DFT results

compound & symmetry & system & functional & remark & result & measured \\
\hline
cubic Ta$_3$Zn & Pm$\bar{3}$n, No. 223 & - & PBEsol & doubtful & resistivity ρ at 300 K 134.1 uOhm cm & - \\
orthorhombic AlCo$_3$W$_2$ & Cmmm, No. 65 & -3.6% biaxial strain in the (001) plane & PBEsol & - & V/N 11.9 Å3/atom & - \\
tetragonal Ba$_3$S$_6$Sc$_2$ & I4/mmm, No. 139 & - & vdW-DF2 & - & calculated E$_g$ 1.12 eV & - \\
tetragonal CdSe$_4$SnZn & I$\bar{4}$, No. 82 & +1% biaxial strain in the (001) plane & r2SCAN & - & V/N 27.7 Å3/atom & - \\
rhombohedral GaInN$_2$ & R3m, No. 160 & - & rev-vdW-DF2 & doubtful: it includes the strain energy of another functional's geometry & ΔE$_f$ -0.22 eV per atom & - \\
tetragonal Cu$_4$Zn$_5$ & I4/mmm, No. 139 & - & HSE06 & - & ΔE$_f$ -0.09 eV per atom & - \\
monoclinic S$_3$Sb$_6$Se$_2$Te$_4$ & Cm, No. 8 & - & r2SCAN+D3(BJ) & without LO-TO splitting & highest-frequency Γ mode without LO–TO splitting 247 cm^-1 & - \\
cubic lithium oxide & Fm$\bar{3}$m, No. 225 & - & LDA & - & V/N 7.5 Å3/atom & volume = 8.23 Å³/atom (diffraction) \\